First-principles data

At the r2SCAN+SOC level, W3Ta4Mo5 (space group Imm2) shows a mean atomic volume of 16.4 Å³ per atom.

According to optB86b-vdW, zinc-blende CdSe (space group F-43m) (-1.5% uniaxial strain along [110]) has a mean atomic volume of 28.9 Å³ per atom. Experiment gives unstrained CdSe (P63mc) a volume of 28.05 Å³/atom (diffraction).

At the DFT-PBEsol level, CrWCu2Al2 (space group P4mm, No. 99) shows a mean atomic volume of 13.1 Å³ per atom.

At the DFT-r2SCAN level, GdSiO (space group C2/m, No. 12) (-2% uniaxial strain along [11-20]) shows a mean atomic volume of 17.6 Å³ per atom.

At the DFT-PBEsol level, Pb4SiGe3 (space group P3m1) (-2.25% biaxial strain in the (10-10) plane) shows a mean atomic volume of 30.1 Å³ per atom.

According to rSCAN, SnHfO3 (space group R-3c, No. 167) has a mean atomic volume of 13.6 Å³ per atom.

According to AM05, YPd6Zn (space group P4/mmm, No. 123) has a mean atomic volume of 15.5 Å³ per atom.

According to DFT-PBEsol, LiScTe2 (space group P-3m1, No. 164) has a mean atomic volume of 24.7 Å³ per atom.

According to PET-MAD-S 1.6 (machine-learned potential), KGaSe2 (space group I4/mcm, No. 140) has a mean atomic volume of 26.3 Å³ per atom.

According to r2SCAN+rVV10, ZrTiSi2 (space group Amm2, No. 38) has a mean atomic volume of 16.2 Å³ per atom.

According to DFT-HSE06, Cu3Au-type Ni3In has a mean atomic volume of 12.9 Å³ per atom.

At the SevenNet-l3i5 (machine-learned potential) level, Zr2Ir3In2 (space group R-3m, No. 166) shows a mean atomic volume of 19.7 Å³ per atom.

According to PET-OMat-S (machine-learned potential), CoPd2In2 (space group P3m1, No. 156) has a mean atomic volume of 18.3 Å³ per atom.

At the rVV10 level, TiSnSeTe3 (space group P3m1, No. 156) shows a mean atomic volume of 29.0 Å³ per atom.

According to HSE12s, La3O2S (space group P-3m1, No. 164) has a mean atomic volume of 19.3 Å³ per atom.

At the HSE03 level, TiV4W (space group F-43m, No. 216) shows a mean atomic volume of 14.1 Å³ per atom.